When a (11-20)-oriented surface of GaAlNP in No. 156 (film 7.0 angstroms in thickness) is calculated with PBE+D3(BJ), the ionization energy is 5.25 eV. When a (110)-oriented surface of zinc-blende ZnS in No. 216 (film 11.4 angstroms in thickness) is calculated with DFT-PBE, the ionization energy is 6.03 eV. Experimentally, it has an ionisation energy of 7.5 eV ((110) face, photoemission).